DFT results

* BiNbO4 (I41/a, #88): HSE06 hybrid DFT computed least direct gap 4.24 eV [observed: BiNbO4 (P-1): optical gap = 3.36 eV (at an unstated temperature, by diffuse reflectance, on a polycrystal)]